Calculated properties

With PBE+U, we obtain for titanium orthosilicate (TiSiO₄) [No. 5] a calculated energy gap of 4.09 eV.
Calculations on hafnium zirconate (HfZrO₄) [No. 115] (at 12 GPa) with AM05 yield a wavenumber of the lowest-lying optical phonon at the Brillouin zone centre (negative if imaginary) of 132.6 1/cm.
Calculations on In3GaTe2Se2 [C2] (-2.4% uniaxial strain along [001]) with r²SCAN yield an a-axis lattice constant of 10.83 Å, a unit-cell parameter b of 8.654 Å, a unit-cell parameter c of 6.569 Å, a density of 5.631 g/cc, an average distance from each atom to its closest neighbor of 2.702 Å and a distance from indium to the closest atom in its first coordination shell of 2.606 Å.
Calculations on dhcp elemental iron with PBEsol (remark: doubtful) yield a DOS near E_F (about ±0.2 eV) of 1.637 states/eV per atom and a mean magnitude of the group velocity on the Fermi surface of 2.653 10⁵ m/s.
Calculations on α-trisilicon tetranitride with BLYP yield a directionally averaged hole effective mass (harmonic mean) of 1.422 m0.
Calculations on Li₇NbO₆ [No. 146] (+3% biaxial strain in the (10-10) plane) with HSE06@PBE yield a calculated energy gap of 5.78 eV.
With r²SCAN, we obtain for Zr2CN [P4/mmm] (remark: without LO-TO splitting) a highest Γ-point phonon frequency of 509 1/cm.
With r²SCAN, we obtain for B6N5P [Cm] (-1% biaxial strain in the (010) plane) an electron band mass of 0.43 m0.
With PBE, we obtain for ruthenium monosilicide (RuSi) [No. 194] (started as wurtzite) a volume of 17.1 Å3/atom.
Calculations on L12 LaPd3 [Pm-3m] with LDA yield a volume of 17.4 Å3/atom. Measurements on LaPd3 (Pm-3m) find a volume of 18.98 Å³/atom (diffraction).
Calculations on ZrTi₃N₄ [No. 221] with r²SCAN yield a volume of 10.2 Å3/atom.
With PBEsol, we obtain for Cd₂Mn₃O₅ [No. 139] a magnetic moment of 1.48 μ_B/atom.